K2Mn(SO4)2·2H2O in P-1 by revPBE (remark: it relaxed far from the starting structure) => unit-cell edge length a 6.964 angstrom, lattice parameter b 7.631 angstrom, lattice parameter c 11.398 angstrom, interaxial angle alpha 78.34 degrees, beta 67.94 degrees, γ 78.98 degrees
T′-Nd2CuO4 in I4/mmm by revTPSS => unit-cell edge length a 3.946 angstrom, lattice parameter c 12.219 angstrom; vs measured: a = 3.9, c = 12.2 Å (T' (214-T'), approximate, rounded value)
YAlO3 in Pnma by r²SCAN+D4 => cell volume per atom 10.1 Å3/atom; vs measured: YAlO3 (P63/mmc): volume = 12.34 Å³/atom (diffraction)
KAg2SbS4 in I-42m by optB86b-vdW => formation energy from the elements -0.40 eV per atom
La4FeSb2Se10 in Pbcm by r²SCANh => formation energy from the elements -1.56 eV per atom
Cs₂Ag₂TiS₄ in P4₂/mcm, No. 132 by r2SCAN => cell volume per atom 28.1 Å3/atom; vs measured: volume = 27.35 Å³/atom (153 K, diffraction)
Ce₃Pd₃Bi₄ in I4̄3d, No. 220 by rVV10 => longitudinal wave velocity vl 3.39 km/s, transverse sound speed cT 1.75 km/s, characteristic Debye temperature Θ 196 K
chalcopyrite copper aluminum diselenide by revPBE+D3 => formation energy from the elements -0.51 eV per atom